First-principles data

Sb2S2BrI, two-dimensional (2D) nanosheet
functional: PBEsol
lattice constant a: 3.984 Å
lattice constant b: 9.937 Å
height between the outermost atoms: 6.834 Å

BaNCSCl [P21/m]
functional: LDA
volume: 21.4 Å³ per atom
measured: volume 23.32 Å³/atom (diffraction)

chalcopyrite AgInS2(110) surface [I-42d], t_film = 6.2 Å
functional: MACE-MPA-0+D3(BJ) (machine-learned potential)
surface energy: 0.58 J/m²

Mg-Pb compound MgPb [C2/m], (100) face, t_film = 11.0 Å
functional: PBEsol
calculated band gap: 0.00 eV

In3As2Sb [P3m1], (11-20) surface, 6.6 Å film
functional: PBEsol
electron affinity: 4.53 eV

YAl2In2N5 [R3m], neutral N vacancy (next to 6 In), 40-atom cell, from the pure elements
functional: LDA
formation energy: 1.98 eV

Rb-K-Bi compound RbKBi4 [I-4m2]
functional: PBEsol
density: 7.490 g/cm³
mean distance to the nearest neighbour: 3.485 Å
mean distance from K to its 16 nearest neighbours: 3.975 Å
mean distance from Rb to its 16 nearest neighbours: 3.975 Å

Cu [Fm-3m], Au substituting for Cu, 1 in 27
functional: MACE-MPA-0 (machine-learned potential)
substitution energy: -0.02 eV

B1 LiF, neutral F-site vacancy, calculated in a cell of 54 atoms
functional: LDA
net spin moment of the cell: 1 μB
largest spin moment on one atom: 0.029 μB

indium gallium phosphide (InGaP2) [P3m1], (11-20) face, t_film = 6.0 Å
functional: r2SCAN
calculated smallest direct gap: 1.607 eV
measured: bulk Ga0.5In0.5P (alloy, F-43m): band gap 1.92 eV (298 K, totally disordered alloy, near 1:1 Ga:In)

BAl3P2As2 [P3m1], Zn atom occupying a B lattice site, site fraction 1/4
functional: LDA
calculated widest gap near the Fermi level: 0.372 eV
calculated gap between filled and empty levels: 0.000 eV

MgCdIn4O8 [F-43m]
functional: PBE
remark: doubtful: it includes the strain energy of another functional's geometry
formation energy: -1.65 eV per atom

LiGe2N3(110) surface [Cmc21], t_film = 14.3 Å
functional: r2SCAN
mean distance to the nearest neighbour: 1.842 Å
distance between the film's outermost nuclei: 12.84 Å
shortest distance between two atoms: 1.751 Å

InAlPAs(11-20) surface [P3m1], t_film = 10.3 Å
functional: PET-MAD-S 1.6 (machine-learned potential)
surface energy: 0.63 J/m²

ilmenite-type MgGeO3(0001) surface [R-3], t_film = 4.6 Å
functional: LDA
ionization potential: 5.43 eV

IrPtGeSi [Pmc21], (110) surface, 9.3 Å film
functional: LDA
density of states within about 0.2 eV of the Fermi level: 0.446 states/eV per atom

MoSn2 [P6222], (0001) surface, 4.9 Å film
functional: LDA
surface energy: 1.36 J/m²

In3GaP2As2(010) surface [Cm], t_film = 10.4 Å
functional: MS2
ionization potential: 5.22 eV

Hf6Se10TeS, two-dimensional (2D) nanosheet
functional: PBEsol
remark: doubtful: it includes the strain energy of another functional's geometry
energy of mixing from Hf3Se5Te and Hf3Se5S as such sheets: -0.295 meV/atom

rock-salt TiN [Fm-3m], (001) surface, 6.3 Å film
functional: PBEsol
surface energy: 1.48 J/m²

Bi3SbSe3Te3, neutral Te vacancy (next to 5 Bi and 1 Sb) in a sheet, 20-atom cell
functional: PBEsol
remark: doubtful
work function: 4.91 eV

Zn2SeTe [Pm], neutral Te-site vacancy (site 1 of 3), relative to the pure elements, supercell of 24 atoms
functional: PBEsol
formation energy: 3.20 eV

Fe-Mn compound FeMn [P4/mmm], (101) face, t_film = 7.9 Å
functional: LDA
remark: doubtful
density of states within about 0.2 eV of the Fermi level: 1.406 states/eV per atom

GaAlSbAs [I212121]
functional: PBE
hole mass (harmonic mean over directions): 0.105 m_e
energy of mixing from GaAlSb2 and GaAlAs2 in the P-4m2 structure: 15.89 meV/atom